Task: estimate the PBE+D4 result for zincblende cadmium selenide.
Answer: V/N 28.9 Å3/atom
In the lab, CdSe (P63mc) shows a volume of 28.05 Å³/atom (diffraction).

Task: estimate the HSE06@PBE result for the (100) surface plane of LiBiSeTe [Pmn2₁] (4.5 Å thick film).
Answer: ionization energy 5.20 eV

Q: What does LDA give for Hf substituting for Sb (site 1 of 2) in GeBi2Sb2Te7 [P3m1] (1 in 6) (remark: doubtful: it includes the strain energy of another functional's geometry)?
A: The ΔE_sub is -0.66 eV.

Task: estimate the HSE06 result for a sheet of ordered Mg₀.₅Cd₀.₅Cl₂ [C2/m] (layer number N = 1).
Answer: computed energy band gap 5.65 eV